{"compound": "YGdRb2S4", "space_group": "R-3m", "method": "HSE", "calculated band gap [eV]": 3.3}
{"compound": "CuNi3Fe4", "space_group": "I4/mmm", "method": "r²SCAN", "calculated band gap [eV]": 0.0}
{"compound": "AlMg", "space_group": "P-6m2", "observed": "AlMg (phase not stated): band gap 0 eV (metallic, no gap)", "method": "r²SCAN", "calculated band gap [eV]": 0.0}
{"compound": "In4O11N2", "space_group": "C2", "method": "r2SCAN+rVV10", "calculated band gap [eV]": 1.8}
{"compound": "Be4MgTe5", "space_group": "I-4", "method": "HSEsol", "calculated band gap [eV]": 2.7}
{"compound": "Sn5Te3SeS", "space_group": "R3m", "method": "HSE", "remark": "without spin-orbit coupling", "calculated band gap [eV]": 0.1}
{"compound": "SnB2O3F2", "space_group": "P31m", "observed": "band gap 5.1 eV (powder, UV-vis reflectance)", "method": "HSE", "calculated band gap [eV]": 5.8}
{"compound": "BaO2", "space_group": "Pnnm", "method": "HSE", "calculated band gap [eV]": 5.0}
{"compound": "Ca6CBi2", "space_group": "P-3m1", "method": "HSE", "calculated band gap [eV]": 0.1}
{"compound": "WNbTlO6", "space_group": "F-43m", "method": "r2SCAN+U", "calculated band gap [eV]": 0.2}
{"compound": "Y3Si6N11", "space_group": "P4bm", "method": "HSE", "calculated band gap [eV]": 4.3}
{"compound": "BiYTeO6", "space_group": "P212121", "method": "HSE", "calculated band gap [eV]": 4.3}
{"compound": "SnPb2O6", "space_group": "C2/m", "method": "HSE", "calculated band gap [eV]": 1.5}
{"compound": "GaGeSe", "space_group": "P-3m1", "method": "HSE06 with spin-orbit coupling", "calculated band gap [eV]": 1.0}
{"compound": "BaGe2Te5", "space_group": "I-42d", "method": "G0W0 with spin-orbit coupling", "calculated band gap [eV]": 1.4}
{"compound": "AlBeAsTe", "space_group": "R3m", "method": "TASK", "calculated band gap [eV]": 2.7}